DFT results

Formula  Space group  System  Theory  Remark  Result  experiment
TaNbC  P3m1, trigonal  -  RPBE  -  density of states within about 0.2 eV of the Fermi level 0.284 states/eV per atom; mean Fermi velocity 3.443 10⁵ m/s  -
Sc<sub>2</sub>GaAl<sub>3</sub>N<sub>6</sub>  P-1, triclinic  -  LAK  doubtful: it includes the strain energy of another functional's geometry  energy relative to the C2/m order with 57% unlike pairs -30.74 meV/atom  -
FeCoB  Ima2, orthorhombic  -1% biaxial strain in the (001) plane  DFT-PBE  -  volume 8.8 Å³ per atom  -
TaNbMo<sub>4</sub>P<sub>6</sub>  Cm, monoclinic  -3% biaxial strain in the (100) plane  DFT-PBEsol  -  energy relative to the unstrained cell 35.92 meV/atom; mean in-plane stress, positive in tension -13.29 GPa  -
In3GaSe4  P3m1  +2% biaxial strain in the (0001) plane  r2SCAN+D4  -  calculated band gap 0.34 eV  -
CsCl-type CoSi  Pm-3m  -  WC  -  density of states within about 0.2 eV of the Fermi level 0.768 states/eV per atom; spin polarisation near the Fermi level -59.58 %; largest spin moment on one atom 0.632 μB  -
InGaSSe  R3m  +0.8% biaxial strain in the (0001) plane  HSE06@PBE  -  calculated band gap 1.12 eV  -
orthorhombic perovskite barium titanate  -  -  PET-OMAD-S (machine-learned potential)  -  volume 12.8 Å³ per atom  volume = 12.85 Å³/atom (diffraction)
tetragonal PbTiO3  P4mm  +0.8% biaxial strain in the (001) plane  DFT-PBEsol  -  energy relative to the unstrained cell 0.848 meV/atom; mean in-plane stress, positive in tension 1.284 GPa  -
2H-tin disulfide  -  +1.6% biaxial strain in the (0001) plane  B3LYP  -  calculated band gap 2.25 eV  unstrained SnS2 (CdI2 type, berndtite, P-3m1): band gap = 2.2 eV
SiGe  Pm, monoclinic  -  HSE06@PBE  -  calculated band gap 0.90 eV  Si0.5Ge0.5 (alloy, amorphous): optical gap = 1.43 eV (film, hydrogenated a-Si,Ge:H, about 50 at.% Ge, magnetron sputtered, Tauc plot)
yttrium monoselenide  Fm-3m, cubic  on the lattice of YS  DFT-PBEsol  -  mean distance to the nearest neighbour 2.727 Å; mean distance from the Se site to its 6 nearest neighbours 2.727 Å  -
bismuth niobate  Cmmm, orthorhombic  -  DFT-PBE  -  hole mass (harmonic mean over directions) 0.383 m_e  -
Na2TaNbO6  R-3  -  DFT (LDA)  doubtful  electron effective mass 0.46 electron masses  -
CdHgTe<sub>2</sub>  P3m1, trigonal  +2.4% uniaxial strain along [1-100], other dimensions held  PET-OMAD-S (machine-learned potential)  -  energy relative to the unstrained cell 3.470 meV/atom; uniaxial stress, positive in tension 1.334 GPa  -
Y2O3  R-3c  on the lattice of In2O3  GLLB-SC  -  calculated smallest direct gap 8.775 eV  unstrained Y2O3 (Ia-3): band gap = 5.6 eV (approximate)
Al<sub>3</sub>GaN<sub>4</sub>  Pm-3m, cubic  +2.25% biaxial strain in the (001) plane, other dimensions held  DFT-PBEsol  -  static dielectric constant 30.9  -
CsCl-type CsAu  Pm-3m  -  PET-OMAD-S (machine-learned potential)  -  volume 36.0 Å³ per atom  volume = 38.71 Å³/atom (diffraction)
BST50  P4/mmm, tetragonal  on the lattice of BaSrHf2O6  GLLB-SC  doubtful  hole mass (harmonic mean over directions) 1.533 m_e  -
CoCu  Cmmm, orthorhombic  at 20 GPa  DFT-PBEsol  -  density of states within about 0.2 eV of the Fermi level 0.946 states/eV per atom; mean Fermi velocity 3.358 10⁵ m/s; spin polarisation near the Fermi level -65.50 %; largest spin moment on one atom 1.599 μB  -
titanium orthosilicate  I-4, tetragonal  -  DFT-PBEsol  doubtful  electron effective mass 3.57 electron masses  -
WMoS4  Pm  -  PBE+D3(BJ)  -  lowest optical phonon at the zone centre (negative if imaginary) 148.9 cm⁻¹; mean electronic relative permittivity 12.40; long-wavelength refractive index (mean over directions) 3.521  -
Br<sub>2</sub>Cl<sub>3</sub>F<sub>3</sub>  Cm, monoclinic  -  PBE+D3(BJ)  doubtful  lattice constant b 6.629 Å  -
SnPb  Fm-3m, cubic  -  DFT-PBE  -  bulk modulus 40 GPa  -